First-principles data

Calculations on Ba₂MgIn₃ [Cm] ((001) in-plane biaxial strain of +0.75%) with HISS yield a calculated bandgap of 0.00 eV.

Calculations on ordered Ba₀.₇₅Sr₀.₂₅Mg [Im3̄m] with HSEsol yield a calculated bandgap of 0.00 eV.

With HSE06, we obtain for KRbNaBiF6 [F-43m] a calculated bandgap of 6.28 eV.

When unstrained ZnO (hexagonal, P63mc) is measured, the band gap is 3.3 eV. With r2SCAN, we obtain for zincite (ZnO) (+3% [0001]/[112̄0] shear strain) a calculated bandgap of 1.21 eV.

With HSE06, we obtain for WOF₃ [Cmcm] ((100) in-plane biaxial strain of +0.8%) a calculated bandgap of 0.00 eV.

Calculations on Au₂AlGaSSe₃ [P1] with HSE06 yield a calculated bandgap of 2.06 eV.

Calculations on Bi₃AsSe₃Te₃ [R3m] with LDA (remark: doubtful: the gap is so narrow that the bands may be crossed or inverted) yield a calculated bandgap of 0.08 eV.

Calculations on Co₂TiSi₂ [I4/mmm] with HISS+SOC yield a calculated bandgap of 0.00 eV.

With PBEsol+DMFT, we obtain for NbCu₅ [Cmmm] a calculated bandgap of 0.00 eV.

With revTPSS, we obtain for Cs2KH6N3 [Cm] a calculated bandgap of 2.26 eV.

In experiments on LiAl (Fd-3m), the band gap is 0 eV (NaTl type, metallic, no gap). Calculations on beta-LiAl with HSE06 yield a calculated bandgap of 0.00 eV.

Calculations on SrCaPbSnO₆ [Pc] with HSE06 yield a calculated bandgap of 2.59 eV.

With AM05, we obtain for BeCu₂SiS₄ [I4̄2m] ((100) biaxial strain, ε∥ = +3%, ε⊥ = 0) a calculated bandgap of 1.33 eV.

Calculations on BaLa2Mn [R3m] with PBEsol yield a calculated bandgap of 0.00 eV.

Calculations on GaAl3Sb4 [Amm2] with WC yield a calculated bandgap of 0.42 eV.

Calculations on Ba₃Mg₃SbAs₂H₃ [R3] with HSEsol yield a calculated bandgap of 2.27 eV.

Calculations on alpha-Mg₂C₃ ((001) in-plane biaxial strain of -3.6%) with LDA yield a calculated bandgap of 1.98 eV.

Calculations on Y2SSe2 [Immm] (on the lattice of Sc2SSe2) with r2SCAN yield a calculated bandgap of 0.72 eV.

Calculations on LaPt3Cu2 [P6/mmm] (on the lattice of LaNi3Cu2) with HSE06 yield a calculated bandgap of 0.00 eV.

Calculations on BaSr₂CaSe₄ [P2/m] (-3% axial strain along [100] at fixed cross-section) with GLLB-SC yield a calculated bandgap of 3.95 eV.

Calculations on ScZrSi₄ [F4̄3m] with r2SCAN yield a calculated bandgap of 0.00 eV.

As measured, Ga0.8Al0.2Sb (alloy, F-43m) has a band gap of 0.94 eV (300 K, cast ingot, p-type 8.6e17 to 2.8e18 cm-3, optical). Calculations on ordered Ga₀.₈Al₀.₂Sb [Imm2] with HLE17 yield a calculated bandgap of 0.19 eV.

With HSE06, we obtain for In₄PAsSb₂ [I4̄] a calculated bandgap of 0.47 eV.

When unstrained TaIrGe (cubic half-Heusler (LiAlSi-type), F-43m) is measured, the band gap is 1.64 eV (ceramic, 300 K, UV-vis diffuse reflectance). Calculations on half-Heusler TaIrGe ((110) biaxial strain, ε∥ = +2%, ε⊥ = 0) with HISS yield a calculated bandgap of 1.88 eV.

With PBEsol+DMFT, we obtain for ScNbIn [I4mm] a calculated bandgap of 0.00 eV.

Experiment gives unstrained RuSi (P213) a band gap of 0.26 eV (electrical transport). With HSE06, we obtain for B20 RuSi ([110] axis strained uniaxially by -1%) a calculated bandgap of 0.70 eV.

With WC, we obtain for Ti₂TaWC₄ [P2/m] a calculated bandgap of 0.00 eV.

Calculations on NbCuNi6 [Cmmm] (-3% biaxial strain in the (001) plane, other dimensions held) with HSE12 yield a calculated bandgap of 0.00 eV.

With rMGGAC, we obtain for CdZn₃SeTe₃ [Pmm2] a calculated bandgap of 2.28 eV.

Experimentally, unstrained TaB2 (P6/mmm) has a band gap of 0 eV (metallic, no gap). Calculations on AlB2-type TaB₂ ((101̄0) in-plane biaxial strain of +1.2%) with r2SCAN yield a calculated bandgap of 0.00 eV.

Calculations on ordered Sn₀.₅Ge₀.₂₅Si₀.₂₅ [R3m] ((0001) biaxial strain, ε∥ = +3%, ε⊥ = 0) with r2SCAN yield a calculated bandgap of 0.00 eV.

With HSE06, we obtain for Ti₂NbFe₂Pd [I4/mmm] a calculated bandgap of 0.00 eV.